With PBEsol, we obtain for GeSiO4 (P-421m, tetragonal) (-1.2% biaxial strain in the (001) plane) a computed smallest direct gap of 3.114 eV. With PBE, we obtain for MgCoSn2H6 (Amm2) an energy of formation of 0.3 eV/atom. With PBE, we obtain for a 2D form of HfZrSn4S12 (+1% uniaxial strain along a shortest lattice vector) an ionization energy of 6.7 eV. With PBEsol, we obtain for In2AlAs2Sb (Imm2, orthorhombic) a lowest optical phonon at the zone centre (negative if imaginary) of 43.47 cm⁻¹. Calculations on GeSi3 (R3m) (-3% biaxial strain in the (0001) plane) with PBE yield a lowest optical phonon at the zone centre (negative if imaginary) of 92.85 cm⁻¹. Calculations on MoCrO6 (Amm2, orthorhombic) (+1.5% biaxial strain in the (001) plane) with BLYP yield a computed band gap of 1.5 eV. With r²SCAN, we obtain for Ge7Si (P3m1, trigonal) (-1.5% uniaxial strain along [11-20]) a volume of 22 Å³/atom. With r²SCAN, we obtain for a 2D form of Sn2ZrS6 an electron affinity of 5.9 eV. With PET-OMat-S (machine-learned potential), we obtain for GeHf5N8 (R-3m) an elastic constant C44 of 42.47 GPa, a Poisson's ratio (Hill average) of 0.345, a longitudinal speed of sound in a polycrystal of 5.475 km/s, a transverse speed of sound in a polycrystal of 2.662 km/s and an elastic Debye temperature of 379.8 K. Calculations on CdIn2S4 (Fmm2) with r²SCAN yield a volume of 26 Å³/atom. When CdIn2S4 (Fd-3m) is measured, the volume is 22.48 Å³/atom (diffraction). With AM05, we obtain for SrAg5 (P6/mmm) a density of states at the Fermi level of 0.411 states/eV per atom. Calculations on SnMgO2 (P4/nmm, tetragonal) with AM05 yield an energy of formation of -1.7 eV/atom. Calculations on tungstenite (WS2) (P63/mmc, hexagonal) with LDA yield a bulk modulus of 73 GPa. Measurements on it find a bulk modulus of 61 GPa. With LDA, we obtain for InGa4P5 (Imm2, orthorhombic) a volume of 21 Å³/atom. Calculations on SnGe7Si2 (R3m, rhombohedral) (+2% biaxial strain in the (0001) plane) with optB88-vdW yield a computed band gap of 0.0 eV. With r²SCAN, we obtain for K2CoVF8 (Cmme, orthorhombic) a computed gap between filled and empty bands at the mesh's k-points, which can be wider than the band gap (0 if under 0.1 eV) of 0.00 eV. Calculations on PtCo3SiS2 (R-3m, rhombohedral) with MACE-MPA-0 (machine-learned potential) (remark: without LO-TO splitting) yield a top optical phonon of 337 cm-1. Calculations on RbTl2Bi (Fm-3m, cubic) (on the lattice of KTl2Bi) with PBE (remark: without LO-TO splitting) yield a top optical phonon of 95 cm-1. With PET-MAD-S 1.6 (machine-learned potential), we obtain for Ta3VS10 (Pmm2, orthorhombic) (remark: without LO-TO splitting) a top optical phonon of 454 cm-1. With GFN1-xTB (tight binding), we obtain for Ga7AlP2As6 (R3, rhombohedral) (-1.2% biaxial strain in the (0001) plane) a volume of 21 Å³/atom. Calculations on cubic perovskite CaTiO3 with PBEsol yield a hole mass (harmonic mean over directions) of 1.134 m_e. Calculations on Bi (P4/nmm) (at 3 GPa) with revPBE yield a density of states within about 0.2 eV of the Fermi level of 0.555 states/eV per atom and a mean Fermi velocity of 13.37 10⁵ m/s. With PBEsol, we obtain for a sheet of ZrHfP2Cl2 (remark: doubtful) an ionization energy of 6.6 eV. With PBEsol, we obtain for Cd2SSe (R3m, rhombohedral) (-3% biaxial strain in the (0001) plane, other dimensions held) a mean distance to the nearest neighbour of 2.504 Å, a shortest distance from Cd to its first shell of neighbours of 2.476 Å and a longest distance from Cd to its first shell of neighbours of 2.586 Å. Calculations on TiV4C3 (P63/mmc, hexagonal) (at 5 GPa) with r²SCAN yield a density of states within about 0.4 eV of the Fermi level of 0.681 states/eV per atom. Calculations on CdInS2Cl (P2/m, monoclinic) with r²SCAN yield a mean distance from the In site to its 4 nearest neighbours of 2.535 Å. With SevenNet-l3i5+D3(BJ) (machine-learned potential), we obtain for Ba2Zr2Ti3O12 (R-3, rhombohedral) a lowest optical phonon at the zone centre (negative if imaginary) of 88.07 cm⁻¹. With r²SCAN, we obtain for Sc3Al2InN6 (Pmm2, orthorhombic) a computed smallest direct gap of 1.419 eV. With r²SCAN, we obtain for Ta2W2CN (P2/m, monoclinic) a shortest distance from Ta to its first shell of neighbours of 2.147 Å and a longest distance from Ta to its first shell of neighbours of 2.158 Å. With PBE, we obtain for HfZr2TiO8 (I-42m, tetragonal) (+3% uniaxial strain along [100]) a mean electron mass of 2.90 m_e. Calculations on W4S5Se3 (Pm, monoclinic) (Pm order with 35% unlike pairs) with SCAN (remark: doubtful: it includes the strain energy of another functional's geometry) yield an energy of formation of -0.7 eV/atom. Calculations on tetragonal PbTiO3 (-0.75% uniaxial strain along [110]) with PBE (remark: without LO-TO splitting) yield a top optical phonon of 750 cm-1. Experimentally, unstrained PbTiO3 (tetragonal, P4mm) has a highest zone-centre phonon of 794 cm⁻¹ (single crystal, A1(LO3) mode, Raman).